DFT results

r2SCAN predicts that MnP-type PtSi has an energy of formation of -0.69 eV per atom. As measured, PtSi (Pnma) has a formation enthalpy of -120 kJ/mol (298.15 K).

r2SCAN gives wolframite-type MnMoO4 [P2/c, #13] a density of 5.284 g/cm³, a mean distance to the nearest neighbour of 1.873 Å, a lattice constant a of 4.757 Å, a lattice constant b of 5.731 Å, a lattice constant c of 4.954 Å and a β of the conventional cell of 90.58 °. Experiment gives MnMoO4 (α, C2/m) a density of 4.05 g/cm³ (297 K, pycnometry).